DFT results

Task: estimate the r2SCAN meta-GGA result for Ti₆CoCuRh₄ (I4/mmm, no. 139).
Answer: formation energy -0.6 eV/atom

Task: estimate the OFR2 result for Mg₄Te₃O (P4̄3m, no. 215).
Answer: hole mass (harmonic mean over directions) 0.546 m_e

Q: What does DFT (PBEsol) give for W₃S₈O (Cmmm, no. 65)?
A: The transverse speed of sound in a polycrystal is 3.183 km/s and the elastic Debye temperature is 355.9 K.

Q: What does r2SCAN+rVV10 give for MgNi₂Cu₃ (P6/mmm, no. 191)?
A: The formation energy is 0.0 eV/atom.

Task: estimate the MACE-MPA-0 (machine-learned potential) result for OsAgO₄ (I4̄, no. 82) (remark: doubtful: it relaxed to a cell whose proportions differ from the given one's by over 8%).
Answer: volume 23 Å³/atom

Task: estimate the PET-OMAD-S (machine-learned potential) result for NbSiC2 (R3m) (remark: without LO-TO splitting).
Answer: highest zone-center phonon 720 cm-1

Task: estimate the DFT (PBEsol) result for CaNbO₃ (R3̄c, no. 167).
Answer: refractive index at 193 nm 1.720 and extinction coefficient at 193 nm 1.193

Q: What does DFT (PBEsol) give for BeZn4S5 (I-4m2) (+2.4% biaxial strain in the (001) plane)?
A: The static dielectric constant is 9.

Task: estimate the r2SCAN meta-GGA result for AlB₃P₂As₂ (Cmm2, no. 35).
Answer: formation energy -0.1 eV/atom

Q: What does optPBE-vdW give for InGaAsSb (P4mm) (+1.5% biaxial strain in the (001) plane)?
A: The volume is 28 Å³/atom.

Task: estimate the r2SCAN meta-GGA result for Cd₂HgZnTe₄ (P3m1, no. 156) (under +2.25% shear between [0001] and [112̄0]).
Answer: lowest optical phonon at the zone centre (negative if imaginary) 19.22 cm⁻¹

Task: estimate the r2SCAN meta-GGA result for La2Pt2Cd (C2/m).
Answer: lattice constant a 7.652 Å, lattice constant b 8.476 Å, lattice constant c 4.729 Å, density 10.75 g/cm³, mean distance to the nearest neighbour 2.890 Å and mean distance from Cd to its 4 nearest neighbours 2.866 Å

Q: What does MACE-MPA-0 (machine-learned potential) give for Mg₄Cu₄AsP₃ (I4mm, no. 107)?
A: The bulk modulus is 94 GPa.

Task: estimate the HSE06 hybrid DFT result for SrZnO₂ (Cmcm, no. 63).
Answer: volume 14 Å³/atom
Experiment gives SrZnO2 (Pnma) a volume of 13.90 Å³/atom (diffraction).

Task: estimate the r2SCAN meta-GGA result for TaW₃Mo₄ (Pmmm, no. 47) (-0.75% biaxial strain parallel to (100)).
Answer: lattice constant a 3.195 Å, lattice constant b 4.448 Å, lattice constant c 8.902 Å, density 14.65 g/cm³, mean distance to the nearest neighbour 2.724 Å and shortest distance from W to its first shell of neighbours 2.707 Å

Q: What does r2SCAN meta-GGA give for Mg₆Cu₂AuBi₃ (Immm, no. 71) (remark: doubtful)?
A: The density of states within about 0.4 eV of the Fermi level is 0.341 states/eV per atom.

Q: What does r2SCAN+SOC give for Ca₂Cu₂AsSb (P6̄m2, no. 187) (ε_biax = +2.4% in the (101̄0) plane, all other strains zero)?
A: The density of states within about 0.2 eV of the Fermi level is 0.133 states/eV per atom, the energy relative to the unstrained cell is 10.61 meV/atom and the mean in-plane stress, positive in tension is 3.106 GPa.

Task: estimate the OFR2 result for wurtzite CdS (P63mc) (-0.75% uniaxial strain along [1-100]).
Answer: computed smallest direct gap 1.244 eV
Experiment gives unstrained CdS (hexagonal, P63mc) a band gap of 2.42 eV.

Q: What does SOGGA give for ilmenite-type MgTiO₃ (remark: without LO-TO splitting)?
A: The highest zone-center phonon is 703 cm-1.
Measurements on it find a highest zone-centre phonon of 714 cm⁻¹ (powder, 293 K, Raman spectroscopy).

Task: estimate the PET-OMat-S (machine-learned potential) result for V₃CrMo (Cmcm, no. 63).
Answer: volume 13 Å³/atom

Task: estimate the AM05 result for RbCsO6 (Cmmm).
Answer: volume 20 Å³/atom

Task: estimate the DFT-LDA result for MoNi (Pmma).
Answer: density of states within about 0.2 eV of the Fermi level 0.869 states/eV per atom

Task: estimate the DFT-LDA result for Pb₂Hg₃Te₅ (I4̄m2, no. 119).
Answer: hole mass (harmonic mean over directions) 0.425 m_e

Task: estimate the PET-OMat-S (machine-learned potential) result for Fe₆Ni₃SiGe₂ (Imm2, no. 44).
Answer: bulk modulus 168 GPa

Task: estimate the PET-MAD-S 1.6 (machine-learned potential) result for Zn₂Hg₂SeTe₃ (P3m1, no. 156) (ε_biax = -2.4% in the (101̄0) plane, all other strains zero) (remark: without LO-TO splitting).
Answer: highest zone-center phonon 204 cm-1

Task: estimate the DFT (PBEsol) result for Ga₃SbTe₂ (P3̄m1, no. 164).
Answer: resistivity times mean free path, ρλ (along c) 13.15 10⁻¹⁶ Ω m²

Task: estimate the r2SCAN+SOC result for Pb₂Cd₂S₃Te (Pm, no. 6) (ε_[010] = +1.5%, uniaxial).
Answer: computed band gap 1.0 eV

Q: What does HSE06 hybrid DFT give for Sc₂ZrN₃ (Immm, no. 71) (ε_[010] = -0.5%, uniaxial)?
A: The volume is 11 Å³/atom.

Task: estimate the HSE06 hybrid DFT result for K₂GeBr₄ (C2/m, no. 12) (cell parameters taken from K₂SnBr₄).
Answer: computed smallest direct gap 3.290 eV

Q: What does r2SCAN+D3(BJ)-ATM give for Ca₂VI₆ (P3̄1m, no. 162) (remark: doubtful)?
A: The electron effective mass is 2.65 m_e.

Q: What does MACE-MPA-0 (machine-learned potential) give for BaSi (Cmcm, no. 63)?
A: The lowest optical phonon at the zone centre (negative if imaginary) is 68.11 cm⁻¹.

Q: What does DFT (PBEsol) give for TaHfW₃ (I4mm, no. 107)?
A: The elastic constant C33 is 343.4 GPa, the elastic constant C44 is 83.34 GPa, the Drude plasma energy (mean over directions) is 6.623 eV, the Drude plasma energy (in the basal plane) is 7.199 eV, the resistivity times mean free path, ρλ (mean over directions) is 7.101 10⁻¹⁶ Ω m² and the resistivity times mean free path, ρλ (in the basal plane) is 5.921 10⁻¹⁶ Ω m².